First-principles data

Crystal & Symmetry & Case & Functional & Remark & Result & expt. \\
\hline
Na₂FeSnS₄ & Fmm2 & with the lattice vectors of Ag₂FeSnS₄ & HSE06 & - & calculated band gap 2.3 eV & unstrained NaSn0.5Fe0.5S2 (alloy, trigonal, R-3m): band gap 1.5 eV (powder) \\
PtZn₂Cu₄ & R3m & - & GGA-PBEsol & - & volume 13 Å³ per atom & - \\
Fe5CoNi & Cm & -3% biaxial strain in the (100) plane & PET-OMat-S (machine-learned potential) & - & energy relative to the unstrained cell 16.68 meV/atom; mean in-plane stress, positive in tension -7.415 GPa & - \\
TiZnSn & P6₃/mmc & - & MACE-MPA-0 (machine-learned potential) & - & volume 18 Å³ per atom & - \\
Fe₆SnSi & P4/mmm & - & PBEsol+DMFT & - & largest lasting moment of a d shell in the paramagnet 2.389 μB; largest instantaneous moment of a d shell 2.629 μB & - \\
Ti₂CrRu & Fm-3m & - & r²SCAN & - & formation energy -0.4 eV per atom & - \\
Pd6Se & R-3m & - & rev-vdW-DF2 & doubtful: it includes the strain energy of another functional's geometry & formation energy 0.0 eV per atom & - \\
VSn₂ & P6₄22 & with the lattice vectors of NbSn₂ & vdW-DF-cx & - & net magnetic moment 0.2 μB per atom & - \\
La₄Ni₆Au₂SiGe₇ & I-42m & - & SevenNet-0 (machine-learned potential) & without LO-TO splitting & highest zone-center phonon frequency 299 cm⁻¹ & - \\
silicon (Si) & C2/m & +3.6% equibiaxial strain in (010) & r²SCAN & - & mean electron effective mass 0.27 electron masses & unstrained Si (phase not stated): electron mass 0.19 m_e (smallest effective mass) \\
TaGe & F-43m & - & LAK & - & volume 26 Å³ per atom & - \\
Sn₂ZrSSe₅ & P3m1 & - & HISS & - & calculated smallest direct gap 1.842 eV & - \\
Sr₄Sb₂O & I4mm & - & r²SCAN & - & elastic Debye temperature 258.1 K & - \\
Hf₄ZrTiN₄O₆ & Cm & under 4 GPa pressure & GGA-PBEsol & - & calculated band gap 2.2 eV & - \\
BiNS₂F₆ & Cmmm & - & evGW0@r2SCAN & - & calculated smallest direct gap 5.611 eV & - \\
Pt₇Co₄ & P-1 & - & TM & - & net magnetic moment 0.9 μB per atom & - \\
Ag₃CuAl₂ & Amm2 & - & SevenNet-l3i5 (machine-learned potential) & without LO-TO splitting & highest zone-center phonon frequency 244 cm⁻¹ & - \\
In₂Si₅ & R-3m & - & r²SCAN & doubtful & density of states within about 0.2 eV of the Fermi level 0.344 states/eV per atom & - \\
Ge₂SnSSe₂ & C2 & C2 atomic arrangement with 56% mixed pairs & optB86b-vdW & doubtful: it includes the strain energy of another functional's geometry & formation energy -0.3 eV per atom & - \\
cadmium cyanamide (CdCN₂) & P6₃/mmc & - & HSE06 & - & calculated smallest direct gap 3.395 eV & - \\
Mo₃Co₂Ni & P-6m2 & with the lattice vectors of Mo₃Ru₂Ni & WC & - & density of states within about 0.2 eV of the Fermi level 1.127 states/eV per atom; spin polarisation near the Fermi level -10.08 %; largest spin moment on one atom 0.717 μB & - \\
MnIn₂S₂Se₂ & C2 & up-up-down spin configuration & HSE06 & - & largest spin moment on one atom 4.422 μB; energy relative to the parallel start -2.578 meV per Mn atom & - \\
wolframite nickel tungstate & - & 90° spin-spiral state & HSEsol & - & largest spin moment on one atom 1.687 μB; energy relative to the parallel start -2.137 meV per Ni atom & NiWO4 (P2/c): ordered moment 2.25 μB (for Ni, by neutron diffraction, on a single crystal) \\
C10H8Br2F2N2Pt & P-1 & at 0.5 GPa & HSEsol & - & calculated band gap 3.3 eV & - \\
RbAuS₂ & Cmcm & - & HSE06 & - & mean electron effective mass 0.57 electron masses & - \\
CuGeBi₂ & I-42d & - & MACE-MPA-0 (machine-learned potential) & - & lowest optical phonon at the zone centre (negative if imaginary) 26.73 cm⁻¹ & - \\
HfAl₂Ga₆ & P6/mmm & - & GGA-PBEsol & - & volume 17 Å³ per atom & - \\
MnRu5Si4 & P4/mmm & - & r²SCAN & not the ground state & net magnetic moment 0.4 μB per atom & - \\
NaInMoF₆ & P312 & - & PBEsol+SOC & - & net magnetic moment 0.2 μB per atom & - \\
VSn2PtS8 & P2/m & - & rev-vdW-DF2 & - & shortest distance from Sn to its first shell of neighbours 2.560 Å; longest distance from Sn to its first shell of neighbours 2.576 Å & - \\
Y₂Co₂CIn₂ & C2/m & under 5 GPa pressure & r²SCAN & - & density of states within about 0.2 eV of the Fermi level 0.563 states/eV per atom & - \\
ScSb2O4Cl & P4/mmm & - & SevenNet-l3i5 (machine-learned potential) & - & shear modulus (Hill average) 39.18 GPa; Young's modulus (Hill average) 102.6 GPa; elastic constant C11 201.2 GPa; elastic constant C12 125.5 GPa; elastic constant C13 40.91 GPa; elastic constant C33 94.72 GPa & - \\